{"formula": "Sc3C2Br", "sg": "P-3m1", "xc": "GGA-PBEsol", "remark": "doubtful", "reciprocal of the direction-averaged inverse hole effective mass [m0]": 0.641}
{"formula": "In3GaTe4", "sg": "No. 156", "case": "(0001) in-plane biaxial strain of -1%", "xc": "PBE+D3(BJ)", "remark": "doubtful: the gap is so narrow that the bands may be inverted", "reciprocal of the direction-averaged inverse hole effective mass [m0]": 0.104}
{"formula": "Sn2Ge3SiN8", "sg": "No. 8", "case": "uniaxially strained by +2.4% along [001]", "xc": "PW91", "reciprocal of the direction-averaged inverse hole effective mass [m0]": 0.840}
{"formula": "KNbS3", "sg": "No. 160", "xc": "r²SCAN", "reciprocal of the direction-averaged inverse hole effective mass [m0]": 0.659}
{"formula": "MgCu2SiSe4", "sg": "No. 31", "xc": "r²SCAN", "reciprocal of the direction-averaged inverse hole effective mass [m0]": 0.529}
{"formula": "MgZn2O3", "sg": "No. 12", "case": "uniaxially strained by +0.8% along [100]", "xc": "GGA-PBEsol", "reciprocal of the direction-averaged inverse hole effective mass [m0]": 1.233, "strain energy [meV atom⁻¹]": 0.382, "axial stress under uniaxial loading (tensile positive) [GPa]": 1.751}
{"formula": "Na2PdC2", "sg": "No. 164", "xc": "GGA-PBE", "remark": "doubtful", "reciprocal of the direction-averaged inverse hole effective mass [m0]": 0.805}
{"formula": "BaSrHfTiO6", "sg": "No. 8", "case": "uniaxially strained by +2% along [001]", "xc": "r²SCAN", "remark": "doubtful", "reciprocal of the direction-averaged inverse hole effective mass [m0]": 1.346}
{"formula": "Sn3Si2GeS12", "sg": "No. 3", "case": "under 2.5 GPa pressure", "xc": "r²SCAN", "remark": "doubtful", "reciprocal of the direction-averaged inverse hole effective mass [m0]": 1.198}
{"formula": "TiZrS4", "sg": "P3m1", "case": "+1.5% uniaxial strain along [11-20]", "xc": "PBE+D3(BJ)", "remark": "doubtful: the gap is so narrow that the bands may be inverted", "reciprocal of the direction-averaged inverse hole effective mass [m0]": 0.556}
{"formula": "SrFe2TiO6", "sg": "R3", "xc": "PBE+U", "remark": "doubtful", "reciprocal of the direction-averaged inverse hole effective mass [m0]": 1.842}
{"formula": "ZrSnSSe3", "sg": "P3m1", "case": "+2.4% biaxial strain in the (0001) plane, other dimensions held", "xc": "r2SCAN+D3(BJ)", "reciprocal of the direction-averaged inverse hole effective mass [m0]": 0.737, "strain energy [meV atom⁻¹]": 12.73, "mean biaxial stress (tension positive) [GPa]": 3.254}
{"formula": "Cd5ZnS5Se", "sg": "No. 3", "xc": "LDA", "reciprocal of the direction-averaged inverse hole effective mass [m0]": 0.258}
{"formula": "SnGeSi2O8", "sg": "No. 47", "xc": "GGA-PBEsol", "reciprocal of the direction-averaged inverse hole effective mass [m0]": 1.350}
{"formula": "HfGeSi4N8", "sg": "No. 82", "case": "under uniaxial strain of +1.5% in the [001] direction, other dimensions fixed", "xc": "GFN1-xTB (tight binding)", "remark": "doubtful", "reciprocal of the direction-averaged inverse hole effective mass [m0]": 6.537}
{"formula": "HfSnSe4", "sg": "No. 164", "case": "(0001) in-plane biaxial strain of +1.6%", "xc": "GLLB-SC", "reciprocal of the direction-averaged inverse hole effective mass [m0]": 0.526}
{"formula": "BaZnF4", "sg": "Cmc21", "xc": "r²SCAN", "remark": "doubtful", "reciprocal of the direction-averaged inverse hole effective mass [m0]": 3.398}
{"formula": "Mg3PAs", "sg": "Cmme", "xc": "r²SCAN", "reciprocal of the direction-averaged inverse hole effective mass [m0]": 0.540}
{"formula": "MgZn3O4", "sg": "Amm2", "case": "-3.6% biaxial strain in the (010) plane", "xc": "SCAN", "reciprocal of the direction-averaged inverse hole effective mass [m0]": 0.735}
{"formula": "Sc4PO4Cl", "sg": "C2/m", "xc": "GGA-PBE", "remark": "doubtful", "reciprocal of the direction-averaged inverse hole effective mass [m0]": 0.592}
{"formula": "orthorhombic germanium(II) sulfide", "case": "(100) in-plane biaxial strain of +2.4%", "xc": "rev-vdW-DF2", "reciprocal of the direction-averaged inverse hole effective mass [m0]": 0.528, "strain energy [meV atom⁻¹]": 6.676, "mean biaxial stress (tension positive) [GPa]": 2.110, "observed": "unstrained GeS (orthorhombic layered, Pnma): hole mass = 2.44 m_e (along c, 77 K, ARPES)"}
{"formula": "Mg3CdZn2Se6", "sg": "P3m1", "xc": "r²SCAN", "reciprocal of the direction-averaged inverse hole effective mass [m0]": 0.516}
{"formula": "hafnon (hafnium(IV) silicate)", "xc": "LAK", "reciprocal of the direction-averaged inverse hole effective mass [m0]": 2.463}
{"formula": "Bi2GaSbTe6", "case": "2D sheet, using the Bi2InSbTe6 cell parameters", "xc": "GGA-PBE", "reciprocal of the direction-averaged inverse hole effective mass [m0]": 0.811}
{"formula": "YSc2Al2N5", "sg": "No. 160", "case": "under biaxial strain of +1.5% in the (10-10) plane, other dimensions fixed", "xc": "GGA-PBE", "remark": "doubtful: the gap is so narrow that the bands may be inverted", "reciprocal of the direction-averaged inverse hole effective mass [m0]": 0.407}
{"formula": "ScGa2Al2N5", "sg": "No. 160", "xc": "GGA-PBE", "reciprocal of the direction-averaged inverse hole effective mass [m0]": 0.696}
{"formula": "CdMn3Se4", "sg": "No. 156", "xc": "GGA-PBE", "remark": "doubtful: the gap is so narrow that the bands may be inverted", "reciprocal of the direction-averaged inverse hole effective mass [m0]": 0.151}
{"formula": "yavapaiite-type BaGeP2O8", "case": "under uniaxial strain of -3% in the [100] direction, other dimensions fixed", "xc": "GGA-PBE", "remark": "doubtful", "reciprocal of the direction-averaged inverse hole effective mass [m0]": 2.532}
{"formula": "CaAl2HfO6", "sg": "No. 44", "case": "uniaxially strained by +2.4% along [100]", "xc": "LDA", "reciprocal of the direction-averaged inverse hole effective mass [m0]": 1.254}
{"formula": "HfTiO4", "sg": "Pc", "xc": "r²SCAN", "reciprocal of the direction-averaged inverse hole effective mass [m0]": 1.246}
{"formula": "Ga2Al2SiO8", "sg": "No. 8", "xc": "mBJ", "reciprocal of the direction-averaged inverse hole effective mass [m0]": 4.195}
{"formula": "Ge3Si3N8", "sg": "No. 146", "case": "(0001) in-plane biaxial strain of -3%", "xc": "GLLB-SC", "remark": "doubtful", "reciprocal of the direction-averaged inverse hole effective mass [m0]": 1.522}